According to HSE06, Sr3Mo2Se7 in I4/mmm, No. 139 has a mean density of states in a window of roughly ±0.4 eV centred on E_F of 0.283 states/eV per atom, a spin polarisation near the Fermi level of 60.65 % and a highest spin moment of any atom of 1.705 μ_B.
According to PET-MAD-S 1.6 (machine-learned potential), Ga5AlN2P4 in P3m1, No. 156 has a G_VRH of 59.01 GPa, an aggregate Young's modulus Y (VRH) of 148.2 GPa, a C11 of 179.2 GPa, a C12 of 63.41 GPa, a C13 of 49.05 GPa and a C33 of 230.2 GPa.
At the r2SCAN level, In3TeSeS2 in P-1, No. 2 (P-1 order with 60% unlike pairs) shows an average volume per atom of 25.5 Å3/atom.
According to r2SCAN+SOC, Ta2Re4W in C2/m, No. 12 has an E_f of -0.13 eV/atom.
According to vdW-DF-cx, B2Al3N3P2 in R3m, No. 160 has a mean density of states in a window of roughly ±0.2 eV centred on E_F of 0.111 states/eV per atom.
At the HSE06 level, TiPdGe in P-62m (-1% uniaxial strain along [1-100]) shows an average volume per atom of 15.4 Å3/atom. In experiments on unstrained TiPdGe (P-62m), the volume is 15.52 Å³/atom (293 K, diffraction).
At the PBEsol level, Ca3Tl4Al2 in C2/m shows a mean distance between the Tl site and its first-shell neighbors of 2.972 angstrom.
At the MACE-MPA-0 (machine-learned potential) level, YZr2Co3 in P4/mmm, No. 123 (remark: without LO-TO splitting) shows an ω_max(Γ) of 189 cm-1.
At the PBEsol level, MnCoLi2 in P4/mmm, No. 123 shows a ρ of 4.382 g/cm^3, a ⟨d_NN⟩ of 2.373 angstrom, a unit-cell parameter a of 3.356 angstrom and a c of 4.298 angstrom.
According to r2SCAN, HgPbSe in P3m1, No. 156 has a theoretical bandgap energy of 0.52 eV.
At the PBEsol level, alpha-Sr2VO4 in I4/mmm (-0.75% biaxial strain in the (001) plane) shows a magnetization M of 0.12 μ_B/atom.
At the PBEsol level, Fe3Sn4 in C2/m (at 1.5 GPa) shows a unit-cell parameter a of 12.15 angstrom, a cell parameter along the b axis of 4.101 angstrom, a c of 5.225 angstrom, a ρ of 8.634 g/cm^3, a ⟨d_NN⟩ of 2.560 angstrom and a min. Fe–1NN distance of 2.545 angstrom.
According to r2SCAN, Ru4CoIr7 in C2, No. 5 (-1.2% uniaxial strain along [010]) has a unit-cell parameter a of 8.903 angstrom, a cell parameter along the b axis of 7.959 angstrom, a c of 4.665 angstrom, a ρ of 18.44 g/cm^3, a ⟨d_NN⟩ of 2.634 angstrom and a min. Ru–1NN distance of 2.632 angstrom.
According to LDA+SOC, As2SSe2 in C2/m, No. 12 (at 1 GPa) has a hole effective mass (harmonic mean over directions) of 0.405 m₀.
According to HSE06, ordered Zr0.5Ti0.5N in C2, No. 5 (-4.5% biaxial strain in the (010) plane, other dimensions held) has a mean density of states in a window of roughly ±0.4 eV centred on E_F of 0.287 states/eV per atom.
According to WC, ordered Ge1.5Si1.5C in Pmm2, No. 25 (-3.6% uniaxial strain along [001], other dimensions held) has a mean density of states in a window of roughly ±0.2 eV centred on E_F of 0.038 states/eV per atom.
According to PET-OMat-S (machine-learned potential), NaC in P-6m2 has an E_f of 2.29 eV/atom. In the lab, Na2C2 (I41/acd) shows a formation enthalpy of 17.18 kJ/mol (298 K).
At the PBEsol level, Rh8Fe in I4/mmm, No. 139 shows a ρ of 12.22 g/cm^3, a ⟨d_NN⟩ of 2.635 angstrom, a unit-cell parameter a of 7.975 angstrom, a c of 3.757 angstrom and an average Fe-site bond length (12 nearest neighbors) of 2.642 angstrom.
At the TASK level, Y6CuAuAl4 in I4/mmm, No. 139 (on the lattice of Sc6CuAuAl4) shows a mean density of states in a window of roughly ±0.4 eV centred on E_F of 0.427 states/eV per atom.
According to HSE06+D3, HfSn4Se10 in P-3m1, No. 164 (-3% uniaxial strain along [1-100]) has a unit-cell parameter a of 3.720 angstrom, a c of 31.97 angstrom, a ρ of 6.139 g/cm^3, a ⟨d_NN⟩ of 2.656 angstrom, a min. Hf–1NN distance of 2.646 angstrom and a longest Hf–neighbour distance in the first coordination sphere of 2.675 angstrom.
According to AM05, Cu2In5GaP4S4 in I-42m, No. 121 has a theoretical minimum direct band gap of 0.290 eV.
At the rVV10 level, C7H6ClNO4S in P-1, No. 2 (-1% uniaxial strain along [001]) (remark: doubtful: the cell may not be fully relaxed) shows an energy relative to the unstrained structure of 0.081 meV atom⁻¹ and a uniaxial stress (tension positive) of -0.161 GPa.
At the evGW0@r2SCAN level, Ba4Sr3MgSi4 in Pm, No. 6 shows a theoretical minimum direct band gap of 0.311 eV.
At the SCC-DFTB+LJ (tight binding) level, C16H8N2 in P-1, No. 2 shows a theoretical bandgap energy of 2.08 eV.